M05 gives monoclinic In₂PbBr₂I₂ in #12 a calculated minimum direct band gap of 3.103 eV.
HISS+SOC gives monoclinic Pb₄SSe₂Te in #10 (-1.6% (001) biaxial strain) a mean atomic volume of 28.9 Å³ per atom.
DFT (PBEsol) predicts that trigonal MgPb₃Sn₂Se₆ in #156 ([11-20]–[1-100] shear strain: +5.4%) has a min. optical phonon freq. at Γ (imag. as negative) of 27.22 cm-1.
DFT (PBEsol) predicts that tetragonal ScZnAg₂ in #99 has a heat of formation of -0.20 eV atom⁻¹.
DFT (PBEsol) predicts that Rb2Mg2SbBi in P4mm (remark: doubtful) has a static dielectric constant κ of 13.5.
r2SCAN meta-GGA predicts that MgCdZnO3 in R3m (remark: without LO-TO splitting) has an ω_max(Γ) of 590 cm-1.
r2SCAN meta-GGA gives monoclinic CsRb₂TlCl₄ in #10 a min. optical phonon freq. at Γ (imag. as negative) of 26.51 cm-1, a mean high-frequency relative permittivity of 2.600 and a polarization-averaged long-wavelength refractive index of 1.613.
rVV10 gives orthorhombic AtBr₃ in #36 (in the unit cell of AtCl₃) (remark: without LO-TO splitting) an ω_max(Γ) of 202 cm-1.
PET-OMAD-S (machine-learned potential) gives AlB2-type TiB2 in P6/mmm a mean atomic volume of 8.4 Å³ per atom. Measurements on it find a volume of 8.55 Å³/atom (diffraction).
evGW@r2SCAN predicts that delafossite copper indium oxide (uniaxial [0001] strain of +1%) has a calculated minimum direct band gap of 2.780 eV.
DFT (PBEsol) gives tetragonal BaPtSi₃ in #107 a mean atomic volume of 19.2 Å³ per atom.
MACE-MPA-0 (machine-learned potential) predicts that tetragonal BSi₂As in #122 has a min. optical phonon freq. at Γ (imag. as negative) of 94.95 cm-1.
PET-MAD-S 1.6 (machine-learned potential) predicts that orthorhombic SrPdAl₃ in #42 has a mean atomic volume of 21.0 Å³ per atom.
HSE06 hybrid DFT gives L12 PtPd3 in Pm-3m (-2% biaxial strain in the (001) plane) (remark: doubtful) a ⟨v_F⟩ of 3.246 10⁵ m/s.
PET-OMat-S (machine-learned potential) gives orthorhombic Ba₂SrZnS₄ in #65 (remark: without LO-TO splitting) an ω_max(Γ) of 268 cm-1.
DFT (PBEsol) gives cubic MgRuIrAl in #216 a bulk resistivity at room temperature of 9.3 μΩ·cm.
MACE-MPA-0 (machine-learned potential) gives CsRbThBaS4 in P2/m a G_Hill of 18.67 GPa, an isotropic Young's modulus in the Voigt–Reuss–Hill (VRH) scheme of 47.33 GPa, a Poisson's ratio from the Hill-averaged bulk and shear moduli of 0.268, a polycrystalline P-wave velocity of 3.656 km/s, a polycrystalline shear wave velocity of 2.059 km/s and a Θ_D (elastic) of 211.1 K.
DFT-LDA predicts that rhombohedral Al₄As₃Sb in #160 has a single-crystal elastic constant C13 of 34.74 GPa, a single-crystal elastic constant C33 of 137.8 GPa, a single-crystal elastic constant C44 of 34.57 GPa, a Poisson's ratio from the Hill-averaged bulk and shear moduli of 0.258, a H_V (empirical estimate) of 5.952 GPa and a polycrystalline P-wave velocity of 5.522 km/s.
WC predicts that tetragonal Ba₂ScO₃Cl in #129 has a calculated band gap of 3.66 eV.
SevenNet-0 (machine-learned potential) predicts that monoclinic Mg₂HfTaN₄ in #10 has a bulk modulus K of 203 GPa.
DFT (PBEsol) gives tetragonal CuHg₂InSe₄ in #82 (+0.5% (001) biaxial strain) a mean atomic volume of 26.4 Å³ per atom.
MACE-MPA-0+D3(BJ) (machine-learned potential) gives trigonal CsPbInCl₆ in #149 a mean atomic volume of 36.9 Å³ per atom.
DD-r2SCANH gives rhombohedral Zn₃In₂O₆ in #160 a calculated band gap of 3.04 eV. In the lab, Zn3In2O6 (lamellar, wurtzite-type ZnO slabs interspersed with InO3 lamella, R-3m) shows a band gap of 2.6 eV.
r2SCAN meta-GGA gives Ge5SSeTe3 in Cm a min. optical phonon freq. at Γ (imag. as negative) of 38.92 cm-1.